With HSE12s, we obtain for BeNaAgSiSe4 [I-4] (ordered, space group I-4, 33% unlike pairs) a computed band gap of 1.70 eV.

Calculations on Ni7PdAl4 [Pm] with r²SCAN+rVV10 yield a formation energy of -0.51 eV per atom.

Calculations on iridium(III) iodide [P-31m] with BEEF-vdW yield a volume of 37.7 Å³ per atom.

Calculations on Ag4Zn2SnSiO8 [P1] ((100) plane strained biaxially by -0.8%) with DFT-r2SCAN yield a volume of 13.8 Å³ per atom.

Calculations on Sn8Bi2AsP3 [Pm] with r²SCAN+rVV10 yield a computed band gap of 0.00 eV.

Calculations on InAl3BAs5 [R3m] with GFN1-xTB (tight binding) yield a volume of 20.7 Å³ per atom.

Calculations on Hf2NbSnS8 [P2/m] with HSE06+D3(BJ) yield a volume of 20.5 Å³ per atom.

Calculations on Nb5Te2 [I4/mmm] with r²SCAN+D3(BJ) yield a formation energy of -0.28 eV per atom.

Calculations on SrMg2P2O8 [R3m] with HSE06+BSE yield a binding energy of the lowest direct exciton of 0.706 eV and a refractive index at 589 nm with excitons of 1.810.

Calculations on U2CoS5 [C2/c] ((001) plane strained biaxially by +3%) with DFT-PBEsol yield a volume of 18.1 Å³ per atom.

With r²SCAN-L, we obtain for RhPt3 [Pm-3m] (+2.4% biaxial strain in (001), no Poisson relaxation) a density of states within about 0.2 eV of the Fermi level of 2.007 states/eV per atom, a mean Fermi velocity of 3.030 10⁵ m/s, an energy relative to the unstrained cell of 26.06 meV/atom and a mean in-plane stress, positive in tension of 10.89 GPa.

Calculations on Ba2MnB2O6 [C2/m] (ferromagnetic order) with vdW-DF-cx yield a largest spin moment on one atom of 4.555 μB.

With DFT-HSE06, we obtain for moganite (silica) ([010], [001] shear strain component = +1.5%) a computed smallest direct gap of 7.973 eV. As measured, unstrained SiO2 (P42/mnm) has an optical gap of 8.75 eV (single crystal, 290 K, optical absorption threshold).

With DFT-HSE06, we obtain for SrLuF5 [C2/c] a formation energy of -4.19 eV per atom.

Calculations on Sn2Si5C [I-4] ((001) plane strained biaxially by +3.6%) with vdW-DF-cx yield an energy relative to the unstrained cell of 20.08 meV/atom and a mean in-plane stress, positive in tension of 3.945 GPa.

Calculations on HgIn4As4Se [R3m] with SOGGA yield a formation energy of -0.16 eV per atom.